How well do first-principles methods describe Na3AsS4 (P-421c)?

### Lattice constant a
| source | value | notes |
|---|---|---|
| PBE | 7.098 Å | calculated |
| PBEsol | 6.968 Å | calculated |
| measured | 7.041 Å | 298 K, powder XRD |

### Lattice constant c
| source | value | notes |
|---|---|---|
| PBEsol | 7.059 Å | calculated |
| PBE | 7.21 Å | calculated |
| measured | 7.142 Å | 298 K, powder XRD |